Calculated properties

Task: estimate the r2SCAN result for PtNi3Ge2Si2 (space group Amm2).
Answer: electrical resistivity at 300 K 15 μΩ cm

Q: What does PBEsol give for β-MoNi4?
A: The electrical resistivity at 300 K is 32 μΩ cm.
In experiments on it, the resistivity is 48 μΩ cm (298 K).

Task: estimate the PBEsol result for CaIrAl4Si2 (space group P4/mmm, #123).
Answer: electrical resistivity at 300 K 29 μΩ cm

Q: What does r2SCAN give for NbMoSi2 (space group Imm2, #44)?
A: The electrical resistivity at 300 K is 48 μΩ cm.

Task: estimate the r2SCAN result for HfZr4 (space group I4/m, #87).
Answer: electrical resistivity at 300 K 48 μΩ cm

Task: estimate the PBEsol result for Zr2WSi6 (space group C222).
Answer: electrical resistivity at 300 K 19 μΩ cm

Q: What does PBEsol give for WRuRhPt (space group Pmmm, #47)?
A: The electrical resistivity at 300 K is 22 μΩ cm.

Q: What does PBEsol give for YTiPt (space group P4/nmm) (on the lattice of YScPt)?
A: The electrical resistivity at 300 K is 61 μΩ cm.

Q: What does r2SCAN give for fcc iridium ((111) in-plane biaxial strain of +1.6%)?
A: The electrical resistivity at 300 K is 5 μΩ cm.
In experiments on unstrained Ir (Fm-3m), the resistivity is 5.3 μΩ cm (293 K).

Task: estimate the r2SCAN result for NbRu4Al3 (space group Pmmm, #47).
Answer: electrical resistivity at 300 K 13 μΩ cm

Task: estimate the PBEsol result for Nb4W3Al (space group Pmmm, #47).
Answer: electrical resistivity at 300 K 18 μΩ cm

Task: estimate the r2SCAN result for HfTi2MoN4 (space group P3m1, #156) (remark: doubtful).
Answer: electrical resistivity at 300 K 106 μΩ cm

Q: What does PBEsol give for HfV2Mo3 (space group Cmmm, #65)?
A: The electrical resistivity at 300 K is 14 μΩ cm.

Task: estimate the PBEsol result for SiGe (space group I2_13, #199) (keeping the SiSn lattice) (remark: doubtful).
Answer: electrical resistivity at 300 K 41 μΩ cm

Q: What does r2SCAN give for body-centered cubic elemental tantalum?
A: The electrical resistivity at 300 K is 14 μΩ cm.
As measured, it has a resistivity of 13 μΩ cm (293 K).

Task: estimate the r2SCAN result for Sc3AgGa5 (space group P-62m).
Answer: electrical resistivity at 300 K 69 μΩ cm

Q: What does r2SCAN give for La2Ru2GeSi (space group P4mm, #99)?
A: The electrical resistivity at 300 K is 66 μΩ cm.

Q: What does r2SCAN give for CuZrP2 (space group P4/nmm)?
A: The electrical resistivity at 300 K is 29 μΩ cm.

Q: What does PBEsol give for TaPtCu (space group P-6m2) (remark: doubtful)?
A: The electrical resistivity at 300 K is 20 μΩ cm.

Q: What does PBEsol give for V6GeSn (space group Pm-3, #200) (remark: doubtful)?
A: The electrical resistivity at 300 K is 166 μΩ cm.

Q: What does PBEsol give for Ti2C (dititanium carbide) (space group P-31m, #162) (remark: doubtful)?
A: The electrical resistivity at 300 K is 159 μΩ cm.

Task: estimate the r2SCAN result for C15 Laves phase BaPd2 (space group Fd-3m, #227) (remark: doubtful).
Answer: electrical resistivity at 300 K 37 μΩ cm

Q: What does PBEsol give for rocksalt tantalum(IV) carbide (+3% [110] uniaxial strain)?
A: The electrical resistivity at 300 K is 17 μΩ cm.
Experimentally, unstrained TaC (Fm-3m) has a resistivity of 25 μΩ cm (298 K).

Q: What does r2SCAN give for Ta2NbWRu2 (space group Cmmm, #65)?
A: The electrical resistivity at 300 K is 30 μΩ cm.

Q: What does r2SCAN give for Ta2WAl9 (space group Fmmm)?
A: The electrical resistivity at 300 K is 40 μΩ cm.

Task: estimate the PBEsol result for ZnMoPt6 (space group P4/mmm, #123) (keeping the MgMoPt6 lattice).
Answer: electrical resistivity at 300 K 29 μΩ cm

Q: What does PBEsol give for NiCu3 (space group P4/mmm, #123)?
A: The electrical resistivity at 300 K is 3 μΩ cm.
Measurements on Cu0.75Ni0.25 (alloy, Fm-3m) find a resistivity of 30.6 μΩ cm (polycrystal, 293 K, annealed, nominal composition).

Task: estimate the PBEsol result for LaNiCuSi2 (space group I-4m2) (on the lattice of ZrNiCuSi2).
Answer: electrical resistivity at 300 K 21 μΩ cm

Task: estimate the PBEsol result for Ti4CdC2P (space group P-6m2, #187).
Answer: electrical resistivity at 300 K 29 μΩ cm

Task: estimate the r2SCAN result for TaNi (space group P4/nmm).
Answer: electrical resistivity at 300 K 16 μΩ cm

Task: estimate the PBEsol result for Mg3Cu2In (space group P4/mmm, #123).
Answer: electrical resistivity at 300 K 6 μΩ cm

Task: estimate the PBEsol result for Ti3ZnN (space group P63/mmc).
Answer: electrical resistivity at 300 K 22 μΩ cm